Simulation summary

Within r2SCAN+rVV10, Zr2AgGa in Fm-3m, No. 225 is found to have a volume of 19 Å³ per atom.
Rb2AuBi in Cmcm, No. 63 was studied in r2SCAN+SOC, where its volume equals 40 Å³ per atom.
Within HSE06+D3(BJ), Nb2SnSSe5 in P3m1 is found to have a volume of 21 Å³ per atom.
BaAuIn3 in I4mm, No. 107 ((110) plane strained biaxially by +1%) was studied in r2SCAN, where its volume equals 28 Å³ per atom.
WZ AlAs was studied in LDA, where its volume equals 22 Å³ per atom. When AlAs (F-43m) is measured, the volume is 22.67 Å³/atom (diffraction).
Within SevenNet-l3i5 (machine-learned potential), SnZnSeTe in Pm is found to have a volume of 30 Å³ per atom.
Cs2MgI3Br in Immm, No. 71 was studied in PBEsol, where its volume equals 42 Å³ per atom.
MoSi in P213, No. 198 was studied in PET-MAD-S 1.6 (machine-learned potential), where its volume equals 14 Å³ per atom.